DFT results

| compound | symmetry | system | theory | remark | result | observed |
|---|---|---|---|---|---|---|
| hcp Mg | P63/mmc | - | GGA-PBE | - | C13 22.43 GPa; C33 70.52 GPa; C44 22.67 GPa; VRH Poisson's ratio 0.259; speed of sound (longitudinal, polycrystalline) 6.200 km s⁻¹; aggregate shear-wave velocity V_S 3.537 km s⁻¹ | C13 21.8 GPa (hexagonal, single crystal, 298 K), C33 61.55 GPa (hexagonal, single crystal, 298 K), C44 16.32 GPa (hcp, single crystal, 298 K, adiabatic), Poisson's ratio 0.29 (polycrystal, 295 K), longitudinal speed of sound 5.77 km/s (mean value), transverse speed of sound 3.1 km/s (293 K) |
| RhNaO₂ | R3̄m | at the lattice parameters of NaCoO₂ | PW91 | - | calculated VBM–CBM gap 1.50 eV | unstrained RhNaO2 (R-3m): band gap 1.8 eV (298 K, UV-vis diffuse reflectance) |
| α-Zr | - | pressurized to 3 GPa | PET-OMAD-S (machine-learned potential) | without LO-TO splitting | ω_max(Γ) 174 cm^-1 | - |
| ordered Na₀.₂₅Li₀.₇₅F | Pm3̄m | - | HSE06@PBE | - | calculated VBM–CBM gap 10.12 eV | - |
| MgGeN₂ | R3̄m | - | GGA-PBEsol | - | C13 53.92 GPa; C33 432.3 GPa; C44 130.7 GPa; VRH Poisson's ratio 0.193; speed of sound (longitudinal, polycrystalline) 8.555 km s⁻¹; aggregate shear-wave velocity V_S 5.275 km s⁻¹ | - |
| In₂BAs₃ | I4̄m2 | at the lattice parameters of Ga₂BAs₃ | GGA-PBE | doubtful | electronic DOS in a window of about ±0.2 eV centered on the Fermi energy 0.069 states/eV per atom | - |
| AlInO₃ | R3m | +2.4% (0001) biaxial strain, out-of-plane dimension fixed | GGA-PBEsol | - | calculated E_g^dir 2.071 eV | - |
| ordered Al₀.₅Ga₀.₅P | P4̄m2 | - | GFN1-xTB (tight binding) | - | volume per atom 21.9 Å³ per atom | - |